Benchmark for C8H5NiS3Se2 (P21)

Volume: calculated: r2SCAN+rVV10 14.37 Å³/atom | experiment: 14.97 Å³/atom (293 K, diffraction)